Calculations on the (110) NaCl-type sodium hydride surface (6.8 Å thin film) with PBE0@PBE yield a computed bandgap of 4.56 eV.

With GGA-PBE, we obtain for Cd_Au in gold (Im-3m) (1 out of 32) a length of lattice vector a of 3.308 Å, a ⟨d⟩ from the doped site to its 8 NNs of 2.884 Å and a relative change in volume per atom of 0.459 %.

Calculations on Pb_In in Ga3InSe4 (P3m1) (1 out of 4) with revPBE+D3(BJ) (remark: doubtful: the moment doesn't fit the electron count, so bands are partly filled on this k-mesh) yield a computed occupied-unoccupied gap of 0.000 eV.

With PBE+D3(BJ), we obtain for YLa3Ge2I4 (Pm) (remark: doubtful: the gap is so narrow that the bands may be inverted) a me* of 0.31 m_e.

Calculations on CrTiP (P-62m) with GGA-PBEsol yield a DOS within ~0.4 eV of EF of 0.593 states/eV per atom.

Calculations on the (100) SnSiO4 surface (I-4) (5.3 Å thin film) with GGA-PBEsol yield a mean NN distance of 1.707 Å, a geometric slab thickness excluding atomic radii of 2.543 Å and a minimum atomic pair distance r_min of 1.658 Å.

With GGA-PBE, we obtain for the (001) yttrium niobate surface (P2/c) (13.1 Å thin film) an ionization potential (IP) of 6.96 eV.

Calculations on Pb2FeTaO6 (Fm-3m) with r2SCAN meta-GGA (remark: not the ground state) yield a largest single-site spin moment (m_max) of 3.964 μ_B. In the lab, Pb2FeTaO6 (alloy, R3m) shows an ordered moment of 3.08 μB (for Fe, 10 K, neutron powder diffraction).

With GGA-PBE, we obtain for the (100) cadmium metasilicate surface (C2/m) (13.5 Å thin film) a computed bandgap of 2.11 eV. In the lab, bulk CdSiO3 (P21/c) shows a band gap of 5.1 eV (powder, 10 K, synchrotron UV-VUV luminescence excitation edge).

Calculations on the (10-10) Al3Cu2 surface (P-3m1) (7.2 Å thin film) with GGA-PBEsol yield an electron work function of 4.37 eV.

Calculations on the (11-20) 6R-calcium disilicide surface (5.8 Å thin film) with GGA-PBE yield a DOS within ~0.2 eV of EF of 0.445 states/eV per atom.

With GGA-PBE, we obtain for the (010) Al5Cu2Ag2Ni surface (Cm) (6.1 Å thin film) (remark: doubtful) a DOS within ~0.2 eV of EF of 0.405 states/eV per atom.

Calculations on Ga4As3P (P-43m) with HSE06@PBE yield a computed largest energy gap near the Fermi level of 1.583 eV and a computed occupied-unoccupied gap of 1.583 eV. When Ga4As3P (alloy, F-43m) is measured, the band gap is 1.72 eV (film, photoluminescence).

With GGA-PBE, we obtain for ZnMgGe2O6 (R3) a volume of 10.2 Å³/atom.

Calculations on ZnSnSe2 (R3m) with DFT-LDA yield a softest optical mode frequency at q = 0 (negative if unstable) of 37.69 cm⁻¹.

With PET-OMat-S (machine-learned potential), we obtain for PtK2S2 (Immm) an E_f of -0.95 eV/atom.

With r2SCAN meta-GGA, we obtain for Ge3Si3N8 (Pm) a computed largest energy gap near the Fermi level of 3.919 eV and a computed occupied-unoccupied gap of 3.919 eV.

Calculations on BiSbAs2O10 (P-1) with DFT-LDA yield a computed occupied-unoccupied gap of 1.006 eV.

With GGA-PBEsol, we obtain for a (10-10)-cut slab of gallium(III) arsenide (thickness ≈ 10 Å, P substituted for the outermost As) a computed lowest direct bandgap of 1.112 eV.

Calculations on Ga6In6P9SbAs2 (Pm) with GGA-PBEsol (remark: doubtful: the gap is so narrow that the bands may be inverted) yield a me* of 0.05 m_e.

With GGA-PBE, we obtain for the (001) surface of TaB (Cmcm) (9.4 Å film) a DOS within ~0.2 eV of EF of 0.276 states/eV per atom.

With r2SCAN+D3(BJ), we obtain for neutral V_Hg in SnHgCO (R3m) (64-atom host supercell) (remark: doubtful: the moment doesn't fit the electron count, so bands are partly filled on this k-mesh) a total magnetic moment per cell of 1.5 μ_B and a largest single-site spin moment (m_max) of 0.570 μ_B.

Calculations on AgAu3Pd2 (C2/m) with GGA-PBEsol yield a volume of 16.0 Å³/atom.

Calculations on Ge_In (site 3 of 3) in AlIn3O6 (R3) (16.7% Ge-doped) with r2SCAN+D3(BJ) (remark: doubtful) yield a total magnetic moment per cell of 0.094 μ_B and a largest single-site spin moment (m_max) of 0.031 μ_B.

With HSE06@PBE, we obtain for KLiAu2S2 (Amm2) (remark: doubtful: the cell's symmetry or starting geometry may have kept it from a lower structure) a computed bandgap of 2.74 eV.

With rev-vdW-DF2, we obtain for the (10-10) tungsten mononitride surface (P6_3mc) (10.1 Å thin film) an electron work function of 5.11 eV. Experimentally, WN (phase not stated) has a work function of 5 eV (capacitor top electrode material).

Calculations on Hf4C2N (F222) with PET-OMat-S (machine-learned potential) yield a volume of 13.9 Å³/atom.

Calculations on Ta_Ti in FeB-type titanium monosilicide (25% Ta-doped) with DFT-LDA (remark: doubtful: the average over energy may be far from the value at the Fermi level itself, and can even change the other way) yield a DOS within ~0.4 eV of EF of 0.462 states/eV per atom.

With MACE-MPA-0 (machine-learned potential), we obtain for the (001) BiSn surface (Cmce) (13.0 Å thin film) a surface energy γ of 0.25 J/m^2.

Calculations on NbTiO4 (I-4m2) with GGA-PBE yield a DOS within ~0.2 eV of EF of 0.568 states/eV per atom, a spin polarization near the Fermi level of 58.99 % and a largest single-site spin moment (m_max) of 0.311 μ_B.

With GGA-PBEsol, we obtain for Y_Sr in HfSrP2 (R-3m) (1 out of 7) a length of lattice vector a of 3.847 Å, a c-axis length of 20.08 Å, a ⟨d⟩ from the doped site to its 6 NNs of 2.863 Å and a relative change in volume per atom of -1.892 %.

Calculations on neutral Hf_i in hafnium dioxide (P-3m1) (supercell of 27 atoms, under oxygen-rich conditions) with MACE-MPA-0+D3(BJ) (machine-learned potential) yield a defect formation enthalpy ΔHf of 9.94 eV.